Computed values

Nb2Pd (Fmmm) by HISS -> volume 16.6 Å³/atom
YGe2 (I41/amd, #141) by LDA -> calculated band gap 0.00 eV; vs experiment: band gap 0 eV (Cc (tetragonal), a metal, no gap)
Zr2PtSi2 (Immm, #71) by r2SCAN -> elastic Debye temperature 449.3 K
CuPtF6 (P-1, #2) by SevenNet-0 (machine-learned potential) (remark: doubtful) -> bulk modulus 33 GPa
Ba2Ni2Al (Immm, #71) by MACE-MPA-0 (machine-learned potential) -> lowest optical phonon at the zone centre (negative if imaginary) 54.62 cm⁻¹
strontium pyrotantalate (Sr2Ta2O7) (C2/m, #12) by r2SCAN -> calculated smallest direct gap 5.159 eV; vs experiment: Sr2Ta2O7 (Cmcm): band gap 4.5 eV
Cs2AuRhCl6 (Fm-3m, #225) by r2SCAN -> volume 26.1 Å³/atom
Al2In2NPAs2 (Amm2) by r2SCAN -> density 4.655 g/cm³, mean distance to the nearest neighbour 2.237 Å, lattice constant a 7.822 Å, lattice constant b 7.898 Å, lattice constant c 11.05 Å
Zr2IrNi3Si4 (P-4m2), +1% biaxial strain in the (001) plane, other dimensions held by r2SCAN -> density of states within about 0.2 eV of the Fermi level 0.359 states/eV per atom
TaW4Cr4 (I4/mmm, #139), at p = 6 GPa by r2SCAN -> lattice constant a 9.089 Å, lattice constant c 3.034 Å, density 14.90 g/cm³, mean distance to the nearest neighbour 2.581 Å, shortest distance from Cr to its first shell of neighbours 2.550 Å, longest distance from Cr to its first shell of neighbours 3.094 Å
In2GaAl2N5 (I-4m2, #119) by PET-OMAD-S (machine-learned potential) -> energy of formation -0.67 eV/atom
ordered Cu4Sn0.5Ge0.5 (P422, #89), under uniaxial strain of -0.5% in the [110] direction by PBEsol -> density of states within about 0.2 eV of the Fermi level 0.278 states/eV per atom, energy relative to the unstrained cell 0.119 meV/atom, uniaxial stress, positive in tension -0.561 GPa
Zr5FeZn4 (P4/mmm) by r2SCAN -> lowest optical phonon at the zone centre (negative if imaginary) 47.83 cm⁻¹
C8H8I4 (P21/c, #14) by HSE06+D3(BJ) -> calculated smallest direct gap 3.543 eV, hole mass (harmonic mean over directions) 1.181 m_e
C26H18N4Ni (Cmc21, #36), at p = 2 GPa by revPBE0 (remark: doubtful: the k-mesh, or the interpolation on it, may be too coarse) -> calculated band gap 2.61 eV
Hf4ZrTiN4O6 (Cm, #8), at p = 2 GPa by HSE06 -> calculated smallest direct gap 3.715 eV, median energy of the optical transitions 8.423 eV
AsSb2Se4 (R-3m, #166) by r2SCAN+rVV10 -> density 5.898 g/cm³, mean distance to the nearest neighbour 2.780 Å, lattice constant a 4.110 Å, lattice constant c 36.62 Å, mean distance from the Se site to its first shell of neighbours 2.854 Å
TlCdCrBr6 (P312, #149) by PBEsol -> energy of formation -0.92 eV/atom
Ba2LaRhO6 (C2/m, #12) by r2SCAN -> energy of formation -2.53 eV/atom
Al2NP (Pmn21, #31) by PET-OMAD-S (machine-learned potential) (remark: without LO-TO splitting) -> top optical phonon 621 cm-1
KIrSe2 (P-3m1, #164), at the lattice parameters of KIrS2 by HSE06 -> elastic constant C33 149.7 GPa, elastic constant C44 53.53 GPa, Poisson's ratio (Hill average) 0.324, longitudinal speed of sound in a polycrystal 4.690 km/s, transverse speed of sound in a polycrystal 2.394 km/s, elastic Debye temperature 293.1 K
Tl2Cu3Se4 (Fmmm, #69) by MACE-MPA-0 (machine-learned potential) (remark: doubtful: it relaxed to a cell whose proportions differ from the given one's by over 8%) -> volume 24.7 Å³/atom
C20H14S2 (P21/c, #14) by TASK -> hole mass (harmonic mean over directions) 3.234 m_e
chalcopyrite ZnSiP2 (I-42d), -2.4% biaxial strain in the (110) plane, other dimensions held by HSE06 -> calculated smallest direct gap 1.741 eV, hole mass (harmonic mean over directions) 0.296 m_e, energy relative to the unstrained cell 16.36 meV/atom, mean in-plane stress, positive in tension -6.009 GPa; vs experiment: unstrained ZnSiP2 (I-42d): hole mass 0.4 m_e; unstrained ZnSiP2 (chalcopyrite, I-42d): smallest direct gap 2.98 eV (A transition, pseudodirect material)
SiH2Br2 (C2/c, #15) by r2SCAN+D3(BJ) -> volume 22.2 Å³/atom
CO2 (Fm-3m), at 6 GPa by HSE06 (remark: doubtful: it includes the strain energy of another functional's geometry) -> enthalpy relative to the Cmce structure 4058 meV/atom
Ba2DyBiO6 (Fm-3m, #225), at p = 6 GPa by PBEsol -> lattice constant a 8.464 Å, density 8.129 g/cm³, mean distance to the nearest neighbour 2.278 Å, shortest distance from Ba to its first shell of neighbours 2.993 Å, longest distance from Ba to its first shell of neighbours 2.993 Å, change in volume -4.242 %; vs experiment: Ba2DyBiO6 (Fm-3m) at ambient pressure: a = 8.583 Å (diffraction)
Ba2MnO3 (P-3m1, #164), at p = 4 GPa by PBEsol+SOC -> largest spin moment on one atom 4.427 μB, largest orbital moment on one atom, in size 0.001 μB
NiPd2CuSn2 (Immm, #71) by PBEsol -> volume 16.0 Å³/atom
WTiSi2 (Pmn21), -1.2% biaxial strain in the (010) plane by r2SCAN -> density of states within about 0.2 eV of the Fermi level 0.464 states/eV per atom, energy relative to the unstrained cell 4.861 meV/atom, mean in-plane stress, positive in tension -4.168 GPa
cristobalite-type germanium(IV) oxide (P41212, #92) by WC -> calculated band gap 3.23 eV; vs experiment: GeO2 (rutile, P42/mnm): band gap 4.68 eV
Cr3CP (Cmcm, #63), FM state by PBEsol -> density of states within about 0.4 eV of the Fermi level 1.014 states/eV per atom, spin polarisation near the Fermi level -0.38 %, largest spin moment on one atom 0.241 μB